Simulation summary

- cubic AlFe4W in F-43m, No. 216: DFT-PBEsol average DOS within approximately ±0.4 eV of the Fermi level 1.013 states/eV per atom, near-E_F spin polarization -11.47 %, maximum site-projected spin moment 1.533 μ_B
- Sr2AgZn in Amm2, (010) surface, 9.1 Å film: PET-OMAD-S (machine-learned potential) E_surf 0.49 J/m2
- Sr2ScBiO6 in R-3: DFT-PBEsol mean atomic volume 13.8 Å^3/atom
- KTlCl2 in Fm-3m: hybrid DFT (HSE06) lattice parameter a 7.708 Å, ρ 4.559 g cm⁻³, average nearest-neighbor distance ⟨d_NN⟩ 3.338 Å, minimum nearest-neighbour distance 3.338 Å
- monoclinic As5Sc6Te in C2/m, No. 12: DFT (r2SCAN) average DOS within approximately ±0.4 eV of the Fermi level 0.223 states/eV per atom
- ZrTi3Te8, neutral Ti vacancy in a sheet, 36-atom cell: DFT (r2SCAN) thickness between the outermost atoms 3.513 Å, mean outward NN displacement Δr around the defect 0.081 Å, maximum atomic displacement in the host lattice 0.154 Å
- tetragonal Bi4Ni in P4/nbm, No. 125, (1 0 0) face, 9.7 Å film: hybrid DFT (HSE06) (remark: doubtful: it includes the strain energy of another functional's geometry) E_surf 0.34 J/m2
- monoclinic Ag5LaZn7 in C2, No. 5: PET-OMAD-S (machine-learned potential) (remark: without LO-TO splitting) top zone-centre optical mode 243 1/cm
- rock salt OZn in Fm-3m, No. 225, Ca(Zn), 6.25% Ca: hybrid DFT (HSE06) lattice parameter a 4.308 Å, avg. dopant–NN distance (6 neighbors) 2.257 Å, relative change in volume per atom 2.362 %
- Ca6SnO8 in Fm-3m, S substituting for O (6-fold site), 1 in 16: GW (G₀W₀@HSE06) computed largest E_g near the Fermi energy 5.212 eV, computed E_gap (HOMO-LUMO) 5.212 eV
- Li2MnTeO6 in C2: HISS electron effective mass m* 2.18 m_0
- orthorhombic FO2Ta in Ima2, No. 46, W(Ta), 1 in 8: DD-r2SCANH (remark: doubtful: a missing or small moment may come from starting with too little spin, or none) computed largest E_g near the Fermi energy 3.637 eV, computed E_gap (HOMO-LUMO) 0.000 eV, total spin magnetic moment of the cell 0.000 μ_B, maximum site-projected spin moment 0.000 μ_B; vs measured: undoped FO2Ta (Pm-3m): optical gap 4.1 eV (powder, diffuse reflectance)
- monoclinic GaIn3SSe3 in Pm, No. 6, two-dimensional crystal, 1 layer: r2SCAN+D3(BJ) E_f -0.63 eV atom⁻¹
- tetragonal AuPt in P4/mmm, No. 123: DFT (r2SCAN) ρ 19.87 g cm⁻³, average nearest-neighbor distance ⟨d_NN⟩ 2.818 Å, average bond length from Pt to its 12 closest atoms 2.852 Å, average bond length from Au to its 12 closest atoms 2.852 Å
- AgBSe2, Al substituting for B in a sheet, 1 in 8: DFT (r2SCAN) (remark: doubtful) electron affinity χ 3.91 eV
- rhombohedral AgScTe2 in R3m, No. 160: DFT (r2SCAN) E_f -0.94 eV atom⁻¹
- BaCu3O4 in Cmmm: hybrid DFT (HSE06) (remark: doubtful) computed E_g 2.63 eV
- BiGaTeO6 in P312: DFT (LDA) computed E_g 2.36 eV; vs measured: band gap 3.49 eV (298 K, UV-vis diffuse reflectance)
- trigonal AlInPt4Y2 in P-3m1, No. 164: DFT (r2SCAN) mean atomic volume 19.4 Å^3/atom
- hexagonal B2Ti: HSE12s average DOS within approximately ±0.2 eV of the Fermi level 0.117 states/eV per atom
- monoclinic Nb5V in C2/m, No. 12, (1 1 0) face, 9.2 Å film: DFT (LDA) average DOS within approximately ±0.2 eV of the Fermi level 1.414 states/eV per atom
- orthorhombic O4Pb3 in Pbam, No. 55, (1 0 0) face, 10.2 Å film: DFT (LDA) ionization energy 6.60 eV
- orthorhombic Ag3AuS2 in Ibam, No. 72, (0 1 0) face, 12.7 Å film: r2SCAN+D3(BJ)-ATM electron affinity χ 3.46 eV
- monoclinic Cu4Si2Y3 in C2/m, No. 12, (0 0 1) face, 7.7 Å film: DFT (r2SCAN) E_surf 1.23 J/m2